- Ba₂O₆RuZr [Fm3̄m, No. 225]: SevenNet-l3i5 (machine-learned potential) min. optical phonon freq. at Γ (imag. as negative) 103.2 1/cm
- PMnO3 [P4mm], at 5 GPa: PBEsol mean atomic volume 10.2 Å^3/atom
- Ti6AlSiC4 [P-6m2]: rev-vdW-DF2 theoretical bandgap 0.00 eV
- Ba₂O₆RuTi [P4/mmm, No. 123]: SevenNet-l3i5 (machine-learned potential) ΔH_f -2.40 eV/atom
- zinc aluminate, 2D form: PBE (remark: without LO-TO splitting) highest optical phonon frequency at Γ 933 1/cm
- BiSbSeTe₂ [R3m, No. 160], pressure: 3 GPa: PET-MAD-S 1.6+D3(BJ) (machine-learned potential) (remark: without LO-TO splitting) highest optical phonon frequency at Γ 181 1/cm
- IrCuAl2 [Cmmm]: SevenNet-l3i5 (machine-learned potential) mean atomic volume 16.4 Å^3/atom
- Al₄Sr [I4/mmm, No. 139]: PET-MAD-S 1.6 (machine-learned potential) min. optical phonon freq. at Γ (imag. as negative) 93.89 1/cm
- CGeSi₄ [Imm2, No. 44]: PW91 (remark: doubtful) N(E) within ~0.2 eV of E_F 0.066 states/eV per atom
- Ge₄SSe₂Te [Pm, No. 6]: LDA (remark: doubtful) electron effective mass 0.33 m_0
- MoN₄Zn₃ [Pmn2₁, No. 31]: r2SCAN mean atomic volume 12.1 Å^3/atom [measured: volume 12.33 Å³/atom (295 K, diffraction)]
- VC [P-6m2]: LDA total magnetic moment per atom 0.00 Bohr magnetons per atom
- N₈Sn₆Sr [Imm2, No. 44]: WC theoretical bandgap 1.49 eV
- Mg₃NiO₉P₂ [C2/m, No. 12]: PBE+U mean atomic volume 11.4 Å^3/atom
- BrFMg [P6₃/mmc, No. 194], -1.2% strain applied along the [11̄00] axis: CHGNet 0.3.0 (machine-learned potential) mean atomic volume 23.2 Å^3/atom
- N₂O₃Si₃ [Cmc2₁, No. 36]: PBE+D3 theoretical minimum direct energy gap 3.301 eV
- Hf₂Si₈TaZr [C222, No. 21]: WC N(E) within ~0.4 eV of E_F 0.261 states/eV per atom
- Al₃EuGa [I4̄m2, No. 119], -1% biaxial strain parallel to (001): PBEsol (remark: doubtful) N(E) within ~0.2 eV of E_F 0.367 states/eV per atom, spin polarisation of the electronic states near the Fermi level 31.49 %
- B1 silver chloride: PET-OMat-S (machine-learned potential) mean atomic volume 22.0 Å^3/atom [measured: volume 21.33 Å³/atom (diffraction)]
- AlAs₂In₂P [I4̄m2, No. 119]: LDA ΔH_f -0.30 eV/atom
- C₁₀Si₈SnZr [R3m, No. 160]: PBEsol crystallographic density D_x 4.046 g/cm³, mean nearest-neighbour (NN) spacing 1.908 Å, a-axis length 3.164 Å, unit cell dimension c 78.78 Å, average distance from the Zr site to its 4 nearest neighbors 2.122 Å
- FeNi₆Pt [P4/mmm, No. 123]: PBEsol a-axis length 3.556 Å, unit cell dimension c 7.077 Å, crystallographic density D_x 11.19 g/cm³, mean nearest-neighbour (NN) spacing 2.471 Å
- AlBi₂FeO₆ [R3, No. 146], +4.5% shear deformation between [11̄00] and [0001]: PBEsol maximum site-projected spin moment 3.947 μ_B, strain energy E_s 3.465 meV/atom, τ_shear 2.041 GPa
- InScAl2N4 [R-3m]: PBEsol mean atomic volume 10.1 Å^3/atom